Calculated properties

r2SCAN+D4 run on KHg2F5 [Immm] (remark: doubtful: it includes the strain energy of another functional's geometry) finished: formation energy per atom = -1.96 eV per atom
DFT (PBEsol) run on AsP3Sc2Zr6 [Amm2] finished: mean atomic volume = 18.3 Å³ per atom
v2-sregTM run on Ni-Zn-Cd compound Ni6ZnCd [P-6m2] finished: DOS near EF (about ±0.2 eV) = 0.928 states/eV per atom, electron spin polarization in an energy window around EF = -58.46 %, maximum local spin moment = 0.476 Bohr magnetons
r2SCANh run on rubidium lithium platinum fluoride RbLiPtF6 [P312] finished: calculated lowest direct bandgap = 4.577 eV
r2SCAN+rVV10 run on Pb3O4 [Pbam], -1% biaxial strain in the (001) plane finished: electron effective mass m* = 0.55 m_0
DFT (r2SCAN) run on Ni-Mo-Al compound Ni3Mo2Al [P4/mmm] finished: DOS near EF (about ±0.2 eV) = 0.806 states/eV per atom, G_VRH = 105.7 GPa, Young's modulus (Voigt–Reuss–Hill average) = 274.6 GPa, elastic tensor component C11 = 391.7 GPa, elastic tensor component C12 = 121.3 GPa, elastic tensor component C13 = 183.1 GPa
revTPSS run on zirconium hafnium palladium silicide Zr2HfPdSi4 [Pm], uniaxial strain ∥ [100]: +3.6% finished: calculated energy band gap = 0.00 eV
PET-OMat-S (machine-learned potential) run on Ag2In2GaSn3 [C222], +2% biaxial strain in the (100) plane finished: mean atomic volume = 24.4 Å³ per atom
MEAM (force field) run on MnCo7 [Fm-3m], at 6 GPa finished: mean atomic volume = 10.8 Å³ per atom
vdW-DF3-opt1 run on Mg-Ru-Ga compound MgRuGa [Amm2] finished: mean atomic volume = 14.7 Å³ per atom
DFT (PBEsol) run on CrPt4Ni3 [I4/mmm] finished: lowest optical-branch frequency at the BZ center (negative for an imaginary mode) = 85.42 cm-1
DFT (r2SCAN) run on CaINSr [R3m] finished: polycrystalline shear wave velocity = 2.634 km/s, θD from the mean sound velocity = 297.8 K
DFT (PBEsol) run on molybdenum cobalt silicide MoCo3Si2 [P4/mmm] finished: calculated energy band gap = 0.00 eV
r2SCAN-L run on MnNiSSe [Pmm2], uniaxial strain ∥ [010]: -1% finished: DOS near EF (about ±0.2 eV) = 0.523 states/eV per atom, mean carrier speed at the Fermi energy = 3.133 10⁵ m/s
DFT (PBEsol) run on gamma′-Ni3Al [Pm-3m], +1.6% uniaxial strain along [111], other dimensions held finished: magnetic moment = 0.17 Bohr magnetons per atom; vs lab value: unstrained Ni3Al (L12, Pm-3m): saturation moment per atom = 0.0575 μB
DFT (r2SCAN) run on Cu3NbSeTe3 [R3m] finished: elastic tensor component C13 = 18.88 GPa, elastic tensor component C33 = 60.21 GPa, elastic tensor component C44 = 23.53 GPa, Poisson's ratio νH in the Hill approximation = 0.227, polycrystalline longitudinal sound velocity = 3.330 km/s, polycrystalline shear wave velocity = 1.979 km/s
r2SCAN+D3(BJ) run on hafnium tin selenide HfSn4Se10 [P-3m1], +0.75% (0001) biaxial strain finished: mean atomic volume = 26.3 Å³ per atom
PBEsol+DMFT run on NbIr [P4/mmm], -2.4% biaxial strain in the (100) plane, other dimensions held finished: calculated energy band gap = 0.00 eV; vs lab value: unstrained NbIr (phase not stated): band gap = 0 eV (a metal, no gap)
hybrid DFT (HSE06) run on TlCuSe [P63/mmc], on the lattice of KCuSe finished: calculated energy band gap = 0.56 eV; vs lab value: TlCuSe (P4/nmm): band gap = 0.56 eV (polycrystal, doped, Arrhenius fit of Hall carrier density)
HSE06+D3(BJ) run on C16H30Si2 [P-1], P = 1 GPa finished: calculated lowest direct bandgap = 4.913 eV, hole conductivity effective mass (directional harmonic mean) = 2.658 m_0
DFT (PBEsol) run on Yb-Fe-In compound YbFeIn2 [Cmcm] finished: DOS near EF (about ±0.2 eV) = 1.656 states/eV per atom, electron spin polarization in an energy window around EF = -55.12 %, maximum local spin moment = 2.088 Bohr magnetons
hybrid DFT (HSE06) run on ruthenium telluride Ru2Te [P6_3/mmc] finished: DOS near EF (about ±0.2 eV) = 0.767 states/eV per atom, G_VRH = 52.93 GPa, Young's modulus (Voigt–Reuss–Hill average) = 145.8 GPa, elastic tensor component C11 = 280.5 GPa, elastic tensor component C12 = 199.6 GPa, elastic tensor component C13 = 144.0 GPa
vdW-DF-cx run on Au-Cu compound Au5Cu3 [I4mm] finished: calculated energy band gap = 0.00 eV
r2SCAN+D3(BJ) run on C2H2Cl4 [P2_1/c], P = 1.5 GPa (remark: without LO-TO splitting) finished: highest Γ-point phonon frequency = 3119 cm-1
hybrid DFT (HSE06) run on In2AlGaSe4 [P1], -1.6% biaxial strain in the (010) plane finished: calculated energy band gap = 0.72 eV
SevenNet-0 (machine-learned potential) run on Ni-Ag-Cu compound NiAgCu2 [P2/m], +2% (100) biaxial strain finished: mean atomic volume = 13.5 Å³ per atom
DFT (r2SCAN) run on scandium sulfide Sc2S [P6_3mc] finished: lattice parameter along the a axis = 3.542 Å, cell length c = 11.48 Å, volumetric mass density = 3.249 g/cm^3, nearest-neighbor distance averaged over all atoms = 2.559 Å, shortest S–X distance (X in the first shell) = 2.558 Å, longest center-to-vertex distance in the S coordination polyhedron = 2.561 Å
DFT (r2SCAN) run on As2BIn2P [Imm2] finished: formation energy per atom = 0.00 eV per atom
DFT (r2SCAN) run on strontium manganese oxide Sr2MnO3 [C2/c], -1% (001) biaxial strain (remark: not the ground state) finished: magnetic moment = 0.83 Bohr magnetons per atom
hybrid DFT (HSE06) run on zirconium titanium cobalt silicide Zr2TiCo2Si3 [Cmc2_1], +2% (001) biaxial strain finished: mean atomic volume = 15.0 Å³ per atom
r2SCAN+rVV10 run on 1T-titanium ditelluride, uniaxial strain ∥ [11-20]: -0.5% finished: calculated energy band gap = 0.00 eV; vs lab value: unstrained TiTe2 (P-3m1): band gap = 0 eV (metallic, no gap)
DFT (PBEsol) run on Ba-Sc-Pt compound Ba3ScPt4 [P4/mmm] (remark: without LO-TO splitting) finished: highest Γ-point phonon frequency = 212 cm-1